Crystal, Space group, Case, Method, Remark, Calculated widest gap near the Fermi level [eV], Calculated gap between filled and empty levels [eV], experiment
Cd₂Zn₂SeTe₃, #115, "Mg-on-Cd substitution, 1 in every 8 substituted", HSE12, -, 2.029, 2.029, -
CaF2, Fm-3m, -, LDA, -, 6.896, 6.896, band gap = 11.8 eV
Cd₈STe₇, #38, "Br-on-Te substitution (site 4 of 4), 1 in every 14 substituted", HSE06, -, 1.325, 0.000, -
tetragonal LaVO4, I41/amd, "Li substituting for V, 1 in 6", r2SCAN0, doubtful, 3.939, 3.939, "undoped LaVO4 (monoclinic monazite, P21/c): band gap = 3.5 eV (powder)"
BiTeO₃I, #14, "Sn-on-Bi substitution, 1 in every 4 substituted", PBEsol, -, 1.054, 0.285, -
Mg₄SnSiO₈, #156, -, HISS, -, 5.877, 5.877, -
Ge₂Si₃, #119, -, PBEsol, -, 0.340, 0.340, -
Cu₂ZnSiS₂Te₂, #5, "Br-on-S substitution, 1 in every 8 substituted", PBEsol, -, 0.276, 0.000, -